Co5Pd in P4/mmm, double counting: fixed, kelvin: 600
functional: PBEsol+DMFT at 600 K with a fixed double counting, paramagnetic
paramagnet's gap by DMFT: 0.0 eV
mass enhancement by DMFT: 3.9
electronic heat capacity coefficient γ by DMFT, per formula unit: 216.8 mJ/(mol K²)
paramagnet's largest lasting local moment along one axis by DMFT: 1.4 μB
largest instantaneous local moment along one axis by DMFT: 1.83 μB

LaCoPO in P4/nmm, double counting: fixed, kelvin: 600
functional: PBEsol+DMFT at 600 K with a fixed double counting, paramagnetic
paramagnet's gap by DMFT: 0.0 eV
mass enhancement by DMFT: 1.5
electronic heat capacity coefficient γ by DMFT, per formula unit: 7.5 mJ/(mol K²)
paramagnet's largest lasting local moment along one axis by DMFT: 0.3 μB
largest instantaneous local moment along one axis by DMFT: 1.41 μB
measured: LaCoPO (P4/nmm): band gap 0 eV (metallic, no gap)

NiV3S6 in P-1, double counting: fixed, kelvin: 600
functional: PBEsol+DMFT at 600 K with a fixed double counting, paramagnetic
paramagnet's gap by DMFT: 0.0 eV
mass enhancement by DMFT: 1.9
electronic heat capacity coefficient γ by DMFT, per formula unit: 43.8 mJ/(mol K²)
paramagnet's largest lasting local moment along one axis by DMFT: 0.8 μB
largest instantaneous local moment along one axis by DMFT: 1.99 μB

orthorhombic LaFeO3 in Pnma, double counting: following, kelvin: 600
functional: PBEsol+DMFT at 600 K, paramagnetic
paramagnet's gap by DMFT: 2.9 eV
paramagnet's largest lasting local moment along one axis by DMFT: 4.6 μB
largest instantaneous local moment along one axis by DMFT: 4.67 μB

Ni2Ga3 in P-3m1, double counting: fixed, kelvin: 600
functional: PBEsol+DMFT at 600 K with a fixed double counting, paramagnetic
paramagnet's gap by DMFT: 0.0 eV
mass enhancement by DMFT: 1.2
electronic heat capacity coefficient γ by DMFT, per formula unit: 3.9 mJ/(mol K²)
paramagnet's largest lasting local moment along one axis by DMFT: 0.0 μB
largest instantaneous local moment along one axis by DMFT: 0.97 μB

MnPdAs in P4/nmm, double counting: fixed, kelvin: 600
functional: PBEsol+DMFT at 600 K with a fixed double counting, paramagnetic
paramagnet's gap by DMFT: 0.0 eV
paramagnet's largest lasting local moment along one axis by DMFT: 3.8 μB
largest instantaneous local moment along one axis by DMFT: 3.90 μB

Co3PdN in Pm-3m, double counting: fixed, kelvin: 600
functional: PBEsol+DMFT at 600 K with a fixed double counting, paramagnetic
paramagnet's gap by DMFT: 0.0 eV
mass enhancement by DMFT: 2.8
electronic heat capacity coefficient γ by DMFT, per formula unit: 110.2 mJ/(mol K²)
paramagnet's largest lasting local moment along one axis by DMFT: 1.0 μB
largest instantaneous local moment along one axis by DMFT: 1.69 μB

TiOF in Pmn21, double counting: following, kelvin: 600
functional: PBEsol+DMFT at 600 K, paramagnetic
paramagnet's gap by DMFT: 1.7 eV
paramagnet's largest lasting local moment along one axis by DMFT: 1.0 μB
largest instantaneous local moment along one axis by DMFT: 1.30 μB

Ca2CoRuO5 in Cc, double counting: fixed, kelvin: 600
functional: PBEsol+DMFT at 600 K with a fixed double counting, paramagnetic
paramagnet's gap by DMFT: 0.0 eV
paramagnet's largest lasting local moment along one axis by DMFT: 2.7 μB
largest instantaneous local moment along one axis by DMFT: 2.79 μB

Sr3NiH2O3 in P4/mmm, double counting: following, kelvin: 600
functional: PBEsol+DMFT at 600 K, paramagnetic
paramagnet's gap by DMFT: 0.0 eV
mass enhancement by DMFT: 2.1
electronic heat capacity coefficient γ by DMFT, per formula unit: 6.5 mJ/(mol K²)
paramagnet's largest lasting local moment along one axis by DMFT: 0.4 μB
largest instantaneous local moment along one axis by DMFT: 1.10 μB

HfFe6Ga6 in C2/m, double counting: fixed, kelvin: 600
functional: PBEsol+DMFT at 600 K with a fixed double counting, paramagnetic
paramagnet's gap by DMFT: 0.0 eV
paramagnet's largest lasting local moment along one axis by DMFT: 1.5 μB
largest instantaneous local moment along one axis by DMFT: 2.22 μB

MnO(OH) in Pmn21, double counting: following, kelvin: 600
functional: PBEsol+DMFT at 600 K, paramagnetic
paramagnet's gap by DMFT: 1.8 eV
paramagnet's largest lasting local moment along one axis by DMFT: 3.9 μB
largest instantaneous local moment along one axis by DMFT: 3.99 μB